First-principles data

beta-silicon nitride, (0001) surface, film thickness 5.8 Å; PBEsol; electron affinity χ: 3.89 eV; vs measured: Si3N4 (amorphous): electron affinity 2.1 eV
NaAlSi (space group P4/nmm), (100) surface, 4.1 Å film; LDA; electron affinity χ: 3.08 eV
ferroelectric sodium nitrite, (0 1 0) surface, film thickness 10.8 Å; PBE0@PBE; electron affinity χ: 3.24 eV
cesium chloride, (110)-oriented film, thickness of about 8 Å, with substitution of the outermost Cs by Rb; LDA; electron affinity χ: 1.68 eV
bismuth oxysulfide (space group I4/mmm, No. 139), (1 0 1) surface, film thickness 7.3 Å; PBE+D3(BJ); electron affinity χ: 2.82 eV
Zn3O2S (space group Imm2), (100) surface, 5.2 Å film; HSE06@PBE; electron affinity χ: 3.91 eV
SnGeS₄ (space group P2/m, No. 10), 2D sheet, 2 monolayers; r²SCAN+rVV10; electron affinity χ: 5.65 eV
Hg2SSe (space group P3m1), (11-20) surface, 8.5 Å film; revTPSS; electron affinity χ: 4.58 eV
SnGeBi₄Te₈ (space group Cm, No. 8), 2D sheet, layer number N = 1; rev-vdW-DF2 (remark: doubtful); electron affinity χ: 5.12 eV
HfSiC₂ (space group R3m, No. 160), (112̄0) surface, film thickness 4.9 Å; PBEsol; electron affinity χ: 3.69 eV
GeSe2 (space group I-42d), (110) surface, 15.0 Å film; LAK; electron affinity χ: 4.59 eV
Mg₂ZnO₃ (space group Immm, No. 71), (0 1 0) surface, film thickness 8.6 Å; PBE; electron affinity χ: 2.64 eV
3R-molybdenum diselenide, 2D sheet, 2 monolayers; PBE+D3(BJ) (remark: doubtful); electron affinity χ: 3.97 eV
Ga₄AlAs₅ (space group Cm, No. 8), (112̄0) surface, film thickness 6.0 Å; MS2; electron affinity χ: 4.86 eV
corundum-type indium(III) sulfide, (101̄1) surface, film thickness 8.2 Å; PW91; electron affinity χ: 5.33 eV
rock-salt tin(II) telluride, (1 1 0) surface, film thickness 9.1 Å; r²SCAN; electron affinity χ: 3.90 eV; vs measured: SnTe (Fm-3m): electron affinity 4.2 eV (8e+20 carriers per cm³, from Al-Al2O3-SnTe junction, tunnelling)
GeSi₃ (space group R3m, No. 160), (112̄0) surface, slab thickness 7.8 Å, H-passivated; MS2; electron affinity χ: 3.37 eV
zinc-blende gallium(III) arsenide, (1 1 0) surface, film thickness 16.3 Å; r²SCAN; electron affinity χ: 4.06 eV; vs measured: electron affinity 4.07 eV (single crystal, (110) face, photoelectric threshold minus gap)
InGaP₂ (space group P3m1, No. 156), (112̄0) surface, film thickness 4.0 Å; PBEsol+D3(BJ); electron affinity χ: 3.72 eV
Cd₂P₃Cl (space group C2/c, No. 15), (0 0 1) surface, film thickness 11.3 Å; SCAN; electron affinity χ: 5.11 eV
zinc-blende gallium(III) nitride (space group F4̄3m, No. 216), (1 1 0) surface, film thickness 8.0 Å; LDA; electron affinity χ: 4.54 eV; vs measured: GaN (wurtzite, P63mc): electron affinity 4.1 eV (298 K)
LaCuOS (space group P-6m2), (11-20) surface, 4.0 Å film; PBE; electron affinity χ: 1.75 eV
In4TeSeS2 (space group Pm), sheet, 2 layers; r²SCAN+D3(BJ) (remark: doubtful); electron affinity χ: 4.14 eV
WSSe, 2D sheet; PBE (remark: doubtful); electron affinity χ: 3.21 eV
CdI2-type hafnium diselenide, 2D sheet, 3 monolayers; HSE06@PBE; electron affinity χ: 4.73 eV
MoSSe (space group P3̄m1, No. 164), 2D sheet, layer number N = 1; LDA (remark: doubtful); electron affinity χ: 3.86 eV
monoclinic gallium(III) oxide, (1 0 0) surface, film thickness 6.1 Å; PBE; electron affinity χ: 4.98 eV; vs measured: electron affinity 4 eV (single crystal, (100) face, photoemission spectroscopy)
MgS₂ (space group R3̄m, No. 166), (112̄0) surface, film thickness 21.9 Å; r²SCAN; electron affinity χ: 3.93 eV
IGZO (space group R3m, No. 160), (112̄0) surface, film thickness 6.6 Å; PBEsol; electron affinity χ: 4.74 eV
Zn₂SSe (space group R3m, No. 160), (112̄0) surface, film thickness 3.9 Å; HSEsol; electron affinity χ: 2.94 eV
wurtzite boron phosphide (space group P6₃mc, No. 186), (101̄0) surface, film thickness 13.8 Å; HSE06@PBE; electron affinity χ: 4.10 eV
beta-Li2SO4 (space group P21/c), (100) surface, 8.1 Å film; r²SCAN+D4; electron affinity χ: 0.97 eV